Computed values

Compound & Symmetry & Case & Functional & Remark & Result & measured \\
\hline
cesium monoxide & R-3m & -3% biaxial strain in the (0001) plane, other dimensions held & PET-OMat-S (machine-learned potential) & - & strain energy E$_s$ 5.366 meV/atom; ⟨σ$_∥$⟩ (tension positive) -0.782 GPa & - \\
CoMnV$_2$Sb$_2$ & R3m & - & GGA-PBE & - & a 4.136 Å; c-axis lattice parameter 19.93 Å; calculated density 7.747 g cm⁻³; average nearest-neighbor distance 2.471 Å & - \\
tin(IV) selenide & - & 2D sheet, on the lattice of SnS2 & PBE0@PBE & - & calculated band gap E$_g$ 1.84 eV & - \\
zirconium(IV) selenide & - & 2D sheet, on the lattice of PtSe2 & GGA-PBEsol & - & electron affinity χ 5.23 eV & - \\
Ni2Zn2SbAs & P4mm & -0.5% uniaxial strain along [001] & optB88-vdW & - & calculated band gap E$_g$ 0.00 eV & - \\
Ni$_2$PdPt$_3$Fe$_2$ & Pmm2 & - & EAM (force field) & - & cell volume per atom 12.8 Å^3/atom & - \\
Au$_2$Al & I4/mmm & on the lattice of ScAu2 & LAK & - & density of states N(E) averaged over approximately E$_F$ ± 0.2 eV 0.299 states/eV per atom; average electron speed at the Fermi level 11.02 10⁵ m/s & - \\
ordered InSe$_{0.5}$S$_{0.5}$ & - & 2D sheet & DFT-LDA & doubtful & electron affinity χ 4.72 eV & - \\
InGaO3 & R3c & - & GW (G₀W₀@PBE) & - & calculated minimum direct energy gap 3.178 eV & InGaO3 (β-Ga2O3 type, C2/m): band gap 3.3 eV (approximate) \\
AlGaNP & P3m1 & +1.6% biaxial strain in the (0001) plane & r²SCAN & - & min. optical phonon freq. at Γ (imag. as negative) 80.63 cm⁻¹ & - \\
TlCu$_2$Se$_2$O$_{10}$ & C2/m & -1.5% biaxial strain in the (001) plane & DFT-LDA & doubtful & strain energy E$_s$ 0.931 meV/atom; ⟨σ$_∥$⟩ (tension positive) -0.738 GPa & - \\
ordered Sn$_{0.5}$Si$_{0.5}$Pb$_2$ & P3m1 & - & AM05 & - & density of states N(E) averaged over approximately E$_F$ ± 0.4 eV 0.290 states/eV per atom & - \\
ordered Hf$_{0.5}$Zr$_{0.5}$O$_2$ & Pban & - & GGA-PBEsol & - & total energy with respect to the P4/nbm structure -10.67 meV/atom & - \\
ordered Hg$_{0.2}$Zn$_{0.8}$S & R3m & - & WC & - & direction-averaged hole mass m$_h$ (harmonic mean) 0.416 m0 & - \\
SiSn & Imm2 & - & r²SCAN & - & cell volume per atom 27.1 Å^3/atom & - \\
BiLiO$_2$ & I4$_1$/amd & - & PW91 & - & min. optical phonon freq. at Γ (imag. as negative) -160.8 cm⁻¹ & - \\
CoSr$_2$LiN$_2$ & P4$_2$/mnm & spins alternating (001) planes & GGA-PBE & - & calculated minimum direct energy gap 0.492 eV & - \\
β-gallium(III) nitride & - & - & MS2 & - & cell volume per atom 11.1 Å^3/atom & GaN (P63mc): volume 11.52 Å³/atom (diffraction) \\
orthorhombic germanium(II) sulfide & Pnma & -1.5% biaxial strain in the (100) plane & GLLB-SC & - & effective mass of electrons 0.26 m0 & - \\
CaF2-type cobalt disilicide & - & - & GGA-PBEsol & - & a 5.326 Å; calculated density 5.060 g cm⁻³; average nearest-neighbor distance 2.306 Å; minimum first-shell coordination distance d$_{min}$ of Co 2.306 Å; distance from Co to its farthest first-shell neighbor 2.306 Å & a = 5.365 Å, density 4.9 g/cm³ (300 K) \\
Al$_8$V$_4$Y & I4/mmm & - & GGA-PBE & - & calculated k-mesh bandgap (can be wider than the actual bandgap, values under 0.1 eV given as 0) 0.00 eV & - \\
NbFeSe$_4$ & P-6m2 & +2.4% biaxial strain in the (0001) plane & rev-vdW-DF2 & - & out-of-plane strain ε$_⊥$ for the (0001) orientation -1.101 % & - \\
Si5C3 & P-43m & - & GGA-PBE & - & min. optical phonon freq. at Γ (imag. as negative) 246.1 cm⁻¹ & - \\
Pb$_2$PTaO$_6$ & Amm2 & - & GGA-PBEsol & - & E$_{form}$ -1.78 eV per atom & - \\
Si3As4 & P31c & -1.2% biaxial strain in the (0001) plane & GGA-PBEsol & - & out-of-plane strain ε$_⊥$ for the (0001) orientation 0.702 % & - \\
YScPt2Ga10 & Pmmm & - & DFT-LDA & - & E$_{form}$ -0.59 eV per atom & - \\
Sc3In2AlN6 & C2/m & +1.5% biaxial strain in the (001) plane & DFT-LDA & - & direction-averaged hole mass m$_h$ (harmonic mean) 0.617 m0 & - \\
ordered Ta$_{1.5}$Nb$_{0.5}$O$_5$ & Pmm2 & +1.5% uniaxial strain along [001] & r²SCAN & - & direction-averaged hole mass m$_h$ (harmonic mean) 1.841 m0; strain energy E$_s$ 2.592 meV/atom; axial stress under uniaxial loading (tensile positive) 4.537 GPa & - \\
ordered AlP$_{0.5}$As$_{0.25}$Sb$_{0.25}$ & Cm & - & GFN1-xTB (tight binding) & - & min. optical phonon freq. at Γ (imag. as negative) 13.28 cm⁻¹ & - \\
PtPdSi & F-43m & - & r²SCAN & doubtful: it includes the strain energy of another functional's geometry & E$_{form}$ 0.03 eV per atom & - \\
Ga$_3$Tl$_5$ & C2/m & - & GGA-PBEsol & - & a 11.73 Å; b-axis length 6.305 Å; c-axis lattice parameter 6.240 Å; calculated density 10.38 g cm⁻³; average nearest-neighbor distance 3.120 Å; lattice parameter β (conventional cell) 121.4 deg & - \\
ordered In$_{0.5}$Ga$_{0.5}$P & P3m1 & +2.4% biaxial strain in the (0001) plane, other dimensions held & GFN1-xTB (tight binding) & without LO-TO splitting & highest-frequency Γ mode without LO–TO splitting 319 cm⁻¹ & unstrained In0.5Ga0.5P (alloy, F-43m): highest zone-centre phonon 372 cm⁻¹ (infrared transmission) \\